First-principles data

Task: estimate the DFT-PBEsol result for GaB₄N₃P₂ in R3m.
Answer: length of lattice vector a 2.961 Å, cell length c 36.72 Å, calculated density 3.875 g cm⁻³, average nearest-neighbor distance ⟨dNN⟩ 1.669 Å, shortest Ga–neighbor distance in the first coordination shell 1.879 Å and first-shell Ga bond distance (max.) 1.879 Å

Q: What does DFT (LDA) give for cubic antiperovskite Fe₃ZnC?
A: The theoretical band gap is 0.00 eV.

Q: What does DFT (LDA) give for In₃GaSe₃S in P3m1 (+3% biaxial strain in the (0001) plane)?
A: The ΔE vs. the undeformed cell is 11.50 meV/atom and the mean biaxial stress (tension positive) is 2.245 GPa.

Q: What does GFN1-xTB (tight binding) give for Ga6AlP7 in R3m (+3% uniaxial strain along [11-20], other dimensions held)?
A: The ΔE vs. the undeformed cell is 7.470 meV/atom and the axial stress under uniaxial loading (tensile positive) is 3.464 GPa.

Q: What does PBE+SOC give for CuSn in R3̄m?
A: The E_form is 0.21 eV/atom.

Task: estimate the PET-OMAD-S (machine-learned potential) result for Zr₄Al₂CN in P3̄m1 (+2.4% biaxial strain in the (0001) plane).
Answer: ΔE vs. the undeformed cell 14.56 meV/atom and mean biaxial stress (tension positive) 5.661 GPa

Q: What does MS2 give for Ba₂VNbO₆ in P4/mmm (+0.75% uniaxial strain along [001])?
A: The theoretical band gap is 0.00 eV.

As measured, Ba0.5Sr0.5TiO3 (alloy, Pm-3m) has an optical gap of 3.2 eV (film, spin-coated at 8000 rpm on Si(100), annealed 850 C, reflectance Tauc plot).
Q: What does DFT-PBE give for BST50 in Fm3̄m (+1% uniaxial strain along [110], other dimensions held)?
A: The theoretical band gap is 1.75 eV.

Q: What does SevenNet-0 (machine-learned potential) give for Cu₂HOI in Pnma (at 4 GPa) (remark: doubtful: it relaxed to a cell whose proportions differ from the given one's by over 8%)?
A: The volume is 16.4 A^3/atom.

Q: What does DFT-PBE give for LiNiAl2 in Fm-3m?
A: The DOS within ~0.2 eV of EF is 0.255 states/eV per atom and the average Fermi velocity is 9.169 10⁵ m/s.

Task: estimate the LAK result for NbNiSi in F4̄3m.
Answer: DOS within ~0.2 eV of EF 0.857 states/eV per atom and average Fermi velocity 3.243 10⁵ m/s

Q: What does PBE+D3(BJ) give for InGa₅Se₆ in Cm?
A: The volume is 25.2 A^3/atom.

Q: What does GLLB-SC give for B2Se3 in R-3c?
A: The effective mass of electrons is 0.39 m0.

Q: What does revPBE+D3(BJ) give for antiperovskite Ca3SnO in Pm-3m (remark: without LO-TO splitting)?
A: The maximum zone-center phonon frequency (no LO-TO splitting) is 309 cm-1.

Q: What does DFT-PBE give for WZrSe₂Te₂ in P3m1?
A: The DOS within ~0.2 eV of EF is 0.325 states/eV per atom.

Task: estimate the DFT-PBE result for GaSbTe₃ in Cc.
Answer: calculated density 5.295 g cm⁻³, average nearest-neighbor distance ⟨dNN⟩ 2.706 Å, length of lattice vector a 11.97 Å, b-axis lattice constant 8.001 Å, cell length c 7.842 Å and interaxial angle β in the conventional cell 106.4 °

Experimentally, unstrained PbHfO3 (Pbam) has a volume of 14.12 Å³/atom (diffraction).
Task: estimate the MACE-MPA-0 (machine-learned potential) result for lead hafnate in I4/m (+3% biaxial strain in the (001) plane).
Answer: volume 18.5 A^3/atom

Task: estimate the rev-vdW-DF2 result for ordered W₀.₇₅Mo₀.₂₅Te₂ in P6̄m2.
Answer: volume 25.4 A^3/atom

Task: estimate the DFT (LDA) result for HfW₂TiO₈ in Cmm2 (+0.75% biaxial strain in the (001) plane).
Answer: DOS within ~0.4 eV of EF 0.438 states/eV per atom

Task: estimate the DFT-r2SCAN result for CaZnNI in R3m.
Answer: E_form -0.73 eV/atom

Task: estimate the DFT (LDA) result for MnVSb₂Br₂ in Pm (on the lattice of MnVAs2Br2).
Answer: total magnetic moment per atom 0.09 μB per atom

Task: estimate the DFT-PBE result for Y10FeTl3 in P63/mmc.
Answer: E_form -0.23 eV/atom

Q: What does PBE+U give for Sr₃RhFeO₆ in R3̄c?
A: The total magnetic moment per atom is 0.46 μB per atom.

Experimentally, InAs (F-43m) has a formation enthalpy of -58.6 kJ/mol (298 K).
Task: estimate the revPBE result for InAs in P63/mmc.
Answer: E_form -0.01 eV/atom

Task: estimate the DFT-PBEsol result for Fe₃Co in Cmmm (+0.8% uniaxial strain along [100]).
Answer: DOS within ~0.2 eV of EF 0.886 states/eV per atom, average Fermi velocity 3.184 10⁵ m/s, degree of spin polarisation around EF -7.47 %, largest single-site spin moment (m_max) 2.413 μB, ΔE vs. the undeformed cell 0.326 meV/atom and axial stress under uniaxial loading (tensile positive) 1.301 GPa

Q: What does DFT-PBE give for Pd3Cu in Pmmm?
A: The volume is 14.6 A^3/atom.

Task: estimate the DFT-r2SCAN result for B2 AgZn.
Answer: B0 109 GPa

Task: estimate the PBE0 result for InAl₃Sb₂As₂ in Amm2 (on the lattice of GaAl3Sb2As2).
Answer: theoretical band gap 1.76 eV

Q: What does HSE06@PBE give for RbGaH₄ in I4̄m2?
A: The theoretical smallest direct gap is 4.944 eV.

Q: What does WC give for Mn₂NiAuSb₂ in R3m?
A: The DOS within ~0.2 eV of EF is 0.245 states/eV per atom, the degree of spin polarisation around EF is 46.63 % and the largest single-site spin moment (m_max) is 3.990 μB.

Q: What does PBE+D3(BJ) give for ordered In₀.₂₅Ga₀.₇₅Se in P3m1 (+2% biaxial strain in the (0001) plane)?
A: The ΔE vs. the undeformed cell is 5.926 meV/atom and the mean biaxial stress (tension positive) is 1.852 GPa.

Q: What does AM05 give for B2 TiCu?
A: The theoretical band gap is 0.00 eV.